First-principles data

Cu$_{3}$SbSe$_{3}$ [Pnma] by r2SCAN + spin-orbit coupling -> r2SCAN band gap with spin-orbit coupling 0.70 eV; vs experimental value: band gap 0.95 eV (powder, 295 K, optical absorption edge)
Hf2AuGa2 [P4/mbm] by r2SCAN -> intensity reflection coefficient at 450 nm 47 %, intensity reflection coefficient at 550 nm 48 %, intensity reflection coefficient at 633 nm 50 %, intensity reflection coefficient at 650 nm 50 %
Na$_{2}$Mg$_{5}$(PO$_{4}$)$_{4}$ [P$\bar{1}$] by r2SCAN shifted to the HSE06 gap -> static refractive index n(0) 1.57, high-frequency dielectric constant ε$_{∞}$ 2.47, refractive index at a wavelength of 589 nm 1.58, optical birefringence (λ → ∞) 0.007, birefringence at 589 nm 0.007, Abbe coefficient 86
Fe$_{3}$V(PO$_{4}$)$_{6}$ [R3] by r2SCAN+U -> magnetization 0.24 T, spin polarisation at the Fermi level -95 %
Y$_{2}$FeCoAl$_{4}$ [Amm2] by r2SCAN -> elastic stiffness constant C$_{11}$ 149 GPa, elastic stiffness constant C$_{12}$ 86.0 GPa, elastic stiffness constant C$_{13}$ 51.7 GPa, elastic stiffness constant C$_{22}$ 156 GPa, elastic stiffness constant C$_{23}$ 56.8 GPa, elastic stiffness constant C$_{33}$ 123 GPa
Mo2O3F [Cmcm] by r2SCAN+U -> (ρλ)_max (worst transport axis) 260 ×10⁻¹⁶ Ω m², transport spin polarisation 100 %
Sr6IrCu [C2/m], 193Ir Mössbauer spectrum by r2SCAN+rVV10 -> iridium isomer shift referenced to metallic iridium 2.89 mm/s
CaRuIrSi$_{2}$ [I$\bar{4}$m2] by r2SCAN -> bulk modulus 138 GPa
LaCoTeO$_{6}$ [P312] by r2SCAN+U shifted to the HSE06 gap -> direct optical absorption onset E$_{onset}$ at 1 μm⁻¹ 4.62 eV, calculated E$_{onset}$ − E$_{g}$ 0.13 eV, direct optical absorption onset E$_{onset}$ at 10 μm⁻¹ 4.83 eV, absorption coefficient at 589 nm from direct transitions 0.00 per μm, ideal PCE at 0.5 μm absorber thickness (direct transitions only) 0.0 %
Sc$_{2}$Te$_{3}$ (scandium sesquitelluride) [R$\bar{3}$] by r2SCAN+rVV10 -> linear pressure coefficient of E$_{g}$ -81.0 meV/GPa, calculated change in band gap per unit volumetric strain 3.40 eV, calculated dE_g^dir/d ln V 3.32 eV, inverse volume compressibility 41.9 GPa
Tl$_{2}$Ag(CO$_{3}$)$_{2}$ [C2/m] by r2SCAN -> number of electrons in occupied 2p states per C atom 1.4, band center ε_2p − E$_{VBM}$ of occupied C states -6.52 eV, number of electrons in occupied 2p states per O atom 4.7, band center ε_2p − E$_{VBM}$ of occupied O states -3.75 eV
Sc2NiAu3 [P4mm] by r2SCAN -> ħω_p 4.29 eV, v$_{F}$,rms 5.02 ×10⁵ m/s, ρλ 14.0 ×10⁻¹⁶ Ω m², min. plasma freq. 4.25 eV, largest principal value of ω$_{p}$ 4.30 eV, ρ$_{0λ}$ along the best axis 13.9 ×10⁻¹⁶ Ω m²